{"compound": "InAsF6", "space_group": "R-3", "method": "r²SCAN", "calculated band gap [eV]": 4.02}
{"compound": "HfWO4", "system": "(100) film, about 10 Å thick ({110} on the underlying tetragonal axes), with Se for the outermost O", "method": "PBEsol", "calculated band gap [eV]": 0.00}
{"compound": "cubic perovskite strontium ferrate(IV)", "method": "WC", "calculated band gap [eV]": 0.00, "measured": "SrFeO3 (Pm-3m): band gap = 0.0 eV (film, ellipsometry)"}
{"compound": "ordered AlP0.2Sb0.8", "space_group": "R3m", "system": "(11-20) facet, d_slab = 8.5 Å", "method": "HISS", "calculated band gap [eV]": 1.64}
{"compound": "calcium triphosphide", "space_group": "C2/m", "system": "(110) facet, d_slab = 10.6 Å", "method": "PBEsol", "calculated band gap [eV]": 0.00}
{"compound": "ordered Sc0.2In0.8N", "space_group": "I4/m", "system": "(100) facet, d_slab = 3.6 Å", "method": "r²SCAN", "calculated band gap [eV]": 0.00}
{"compound": "antiperovskite TlTi3C", "method": "HSE06", "calculated band gap [eV]": 0.00}
{"compound": "L21 GaNi2Zr", "method": "r²SCAN", "calculated band gap [eV]": 0.00, "measured": "band gap = 0 eV (a metal, no gap)"}
{"compound": "ZnNiIrSr", "space_group": "R3m", "system": "(11-20) facet, d_slab = 4.2 Å", "method": "PBEsol", "calculated band gap [eV]": 0.00}
{"compound": "Pd5Sc4Ca", "space_group": "P4/mmm", "system": "(110) facet, d_slab = 7.0 Å", "method": "LDA", "calculated band gap [eV]": 0.00}
{"compound": "VTeSe4", "space_group": "P-1", "system": "two-dimensional crystal, layer count 1", "method": "PBEsol+DMFT", "calculated band gap [eV]": 0.00}
{"compound": "GeSiCSn", "space_group": "Pmm2", "system": "(010) facet, d_slab = 16.9 Å", "method": "HSE06", "calculated band gap [eV]": 0.00}